First-principles data

formula  symmetry  case  functional  remark  result  expt.
ordered MgSn0.5Si0.5N2  I-4, tetragonal  -0.75% uniaxial strain along [100]  LDA  -  energy relative to the unstrained cell 0.299 meV/atom; uniaxial stress, positive in tension -0.988 GPa  -
ordered SrHf0.5Ti0.5O3  Amm2, orthorhombic  -  PBE  -  formation energy -3.21 eV/atom  -
TiGe2 (titanium digermanide)  Immm, orthorhombic  -  optB88-vdW  -  volume 17.1 Å³/atom  TiGe2 (Fddd): volume = 15.97 Å³/atom (diffraction)
WC (tungsten carbide)  P63mc, hexagonal  -  PBEsol  -  volume 12.4 Å³/atom  WC (P-6m2): volume = 10.38 Å³/atom (300 K, diffraction)
Ni3CoO6  Pm, monoclinic  -  r²SCAN  -  largest spin moment on one atom 2.070 μB  -
SbSeI (antimony selenoiodide)  Pnma, orthorhombic  -0.5% uniaxial strain along [100]  PBE+D3(BJ)  -  longest distance from I to its first shell of neighbours 3.154 Å; mean transverse strain 0.130 %  -
TiCaSrO4  I4mm, tetragonal  -  MACE-MPA-0 (machine-learned potential)  without LO-TO splitting  highest zone-center phonon 581 cm-1  -
SnBaN3  Pm-3m, cubic  at 6 GPa  PBE  -  lattice constant a 4.223 Å; density 6.573 g/cm³; mean distance to the nearest neighbour 2.286 Å; shortest distance from N to its first shell of neighbours 2.111 Å; longest distance from N to its first shell of neighbours 2.111 Å; change in volume -4.932 %  -
Se (selenium)  P3121, trigonal  -1% uniaxial strain along [11-20]  PBE+D3(BJ)  -  electron effective mass 0.09 m_e  -
AgNaClBr  R3m, rhombohedral  +2% biaxial strain in the (0001) plane  PBE  -  energy relative to the unstrained cell 2.115 meV/atom; mean in-plane stress, positive in tension 0.750 GPa  -
AlMo  Cmme, orthorhombic  -  r²SCAN  -  density of states within about 0.2 eV of the Fermi level 0.611 states/eV per atom; mean Fermi velocity 4.971 10⁵ m/s  -
Nb2C  Pnma  -1.6% uniaxial strain along [010]  TPSS  -  density of states within about 0.4 eV of the Fermi level 0.395 states/eV per atom  -